First-principles data

Formula & Symmetry & Case & Method & Remark & Result & measured \\
\hline
ICl & P21/c & on the r2SCAN+rVV10 structure & diffusion Monte Carlo & - & cohesive energy (E$_c$) 1.48 eV atom⁻¹ & - \\
lawrencite (FeCl2) & R-3m & - & revPBE+D3 & D3 may have made this false & unit-cell edge length a 3.477 angstrom; lattice parameter c 17.335 angstrom & a = 3.593, c = 17.58 Å (lawrencite, 298 K, X-ray diffraction) \\
α-TeO$_2$ & - & r²SCAN-relaxed geometry & HSE06 hybrid DFT & - & computed smallest direct gap 4.22 eV & smallest direct gap 3.79 eV (alpha-TeO2 (paratellurite), powder, diffuse reflectance spectroscopy) \\
zincblende CdTe & F$\bar{4}$3m, No. 216 & - & HSE06+D3 & without LO-TO splitting & highest Γ-point phonon frequency 150 cm⁻¹ & highest zone-centre phonon 141 cm⁻¹ (Raman scattering) \\
thallium telluride (Tl$_2$Te) & C2/c, No. 15 & - & GGA-PBEsol & - & computed band gap 0.30 eV & - \\
K$_3$CdB$_5$O$_{10}$ & P2$_1$/c, No. 14 & - & r2SCAN meta-GGA & - & unit-cell edge length a 7.572 angstrom; unit-cell edge length b 19.115 angstrom; lattice parameter c 8.327 angstrom; unit cell parameter beta 120.09 deg & - \\
K2AgIn3Se6 & C2/c & - & r²SCAN0 & - & atomic volume 30.4 Å^3/atom & volume 29.69 Å³/atom (293 K, diffraction) \\
spinel ZnCr2S4 & Fd-3m & - & optB88-vdW & - & local spin moment on Cr 2.63 μB & - \\
cesium erbium zinc telluride (CsErZnTe$_3$) & Cmcm, No. 63 & lattice parameters and atomic positions from r2SCAN+rVV10 & CAM-B3LYP & 4f levels left out & computed band gap 4.62 eV & band gap 2.12 eV (orthorhombic, approximate) \\
ureyite (NaCrSi$_2$O$_6$) & - & - & rev-vdW-DF2 & - & atomic volume 10.6 Å^3/atom & volume 10.47 Å³/atom (diffraction) \\
monazite SmPO$_4$ & - & - & r²SCAN+D4 & - & formation energy from the elements -3.32 eV atom⁻¹ & formation enthalpy -1966 kJ/mol (monazite, powder, 298.15 K, high temperature drop solution calorimetry) \\
antiferroelectric KCN & - & - & r2SCAN meta-GGA & - & formation energy from the elements -0.38 eV atom⁻¹ & KCN (Fm-3m): formation enthalpy -113 kJ/mol, or -0.39 eV/atom (298 K) \\
rocksalt EuSe & - & - & BEEF-vdW & the same as its TO mode, since it is a metal in this method & ν$_{LO}$(Γ) 120 cm⁻¹ & zone-centre LO phonon 176 cm⁻¹ (cubic, 4.2 K, Raman scattering) \\
Ba6SbB3S12 & P21/c & - & r²SCANh & - & computed band gap 3.43 eV & - \\
ferroelectric NaNO$_2$ & - & - & DFT-LDA & - & unit-cell edge length a 3.384 angstrom; unit-cell edge length b 5.308 angstrom; lattice parameter c 5.373 angstrom & a = 3.642, b = 5.375, c = 5.653 Å (diffraction, on the paper's own axes) \\
NaH3Se2O6 & P21/c & - & PBE+D3 & - & unit-cell edge length a 5.770 angstrom; unit-cell edge length b 4.831 angstrom; lattice parameter c 11.628 angstrom; unit cell parameter beta 118.36 deg & - \\
body-centered tetragonal In & - & - & r²SCAN+rVV10 & - & cohesive energy (E$_c$) 2.65 eV atom⁻¹ & cohesive energy 2.52 eV per atom (tetragonal) \\
calcium aluminum tungsten oxide (Ca$_4$Al$_6$WO$_{16}$) & I$\bar{4}$3m, No. 217 & - & B3LYP & - & unit-cell edge length a 9.420 angstrom & a = 9.29 Å (diffraction) \\
CaC2-type GdC$_2$ & - & - & vdW-DF2 & in its own antiferromagnetic order & net spin moment 0.00 Bohr magnetons per atom & - \\
antifluorite Li$_2$Te & Fm$\bar{3}$m, No. 225 & - & HSE06 hybrid DFT & - & computed smallest direct gap 4.04 eV & - \\
erbium silicide (ErSi$_2$) & P6/mmm, No. 191 & - & DFT-LDA & - & unit-cell edge length a 4.021 angstrom; lattice parameter c 3.767 angstrom & a = 3.799, c = 4.089 Å (AlB2 type) \\
zirconium selenide (ZrSe$_3$) & P2$_1$/m, No. 11 & lattice parameters and atomic positions from r2SCAN+rVV10 & r²SCANh & - & computed smallest direct gap 1.41 eV & - \\
Ni3V2O8 & Cmce & - & optB88-vdW & - & G (polycrystalline average) 64.3 GPa; polycrystalline Young's modulus E 167 GPa; aggregate Poisson's ratio 0.296; c$_{11}$ 216 GPa; c$_{12}$ 93.2 GPa; c$_{13}$ 91.7 GPa & - \\
half-Heusler HfNiSn & F$\bar{4}$3m, No. 216 & - & r2SCAN meta-GGA & - & cohesive energy (E$_c$) 5.44 eV atom⁻¹ & - \\
CoPt3 & Pm-3m & - & OFR2 & - & bulk modulus B 252 GPa & - \\
magnetite (Fe3O4) & Fd-3m & - & RPBE & - & computed band gap 0.00 eV & - \\
gold chloride (AuCl$_3$) & P2$_1$/c, No. 14 & - & LAK & - & computed smallest direct gap 1.47 eV & - \\
tungsten oxide (W$_{10}$O$_{29}$) & P2/m, No. 10 & - & vdW-DF-cx & - & atomic volume 13.9 Å^3/atom & volume 13.67 Å³/atom (diffraction) \\
gamma-CuTi-type TiAg & - & - & MACE-MPA-0 (a learned potential that was trained on PBE), at its own relaxed structure and not DFT's & - & formation energy from the elements -0.07 eV atom⁻¹ & formation enthalpy -3.199 kJ/mol (powder, direct synthesis calorimetry) \\
Sr2YNbO6 & P21/c & - & BLYP & - & unit-cell edge length a 5.887 angstrom; unit-cell edge length b 5.986 angstrom; lattice parameter c 10.220 angstrom; unit cell parameter beta 124.98 deg & - \\
6H-Ba$_3$ZnSb$_2$O$_9$ & - & - & r²SCAN+rVV10 & - & unit-cell edge length a 5.839 angstrom; lattice parameter c 14.434 angstrom & a = 5.857 Å (6-layer polytype, 295 K, powder X-ray diffraction) \\
YCrO4 & I41/amd & - & B3LYP & - & computed smallest direct gap 2.49 eV & - \\